Computed values

We ran HSE06 on BaAg2GeS4 (I-42m) and found that its atomic volume is 23.9 Å3/atom. Experimentally, it has a volume of 23.36 Å³/atom (diffraction).
We ran r2SCAN on Cu3Pb (P4/nmm) and found that its Wulff-averaged surface energy is 0.55 J m-2, its relative area of the most exposed facet family in the Wulff construction is 60 %, its flatness of the crystal's equilibrium form is 3.48, its particle elongation (Gibbs–Wulff construction) is 1, its particle sphericity from the Wulff construction is 0.73 and its formation energy of a 5 nm nanoparticle is 0.203 eV/atom.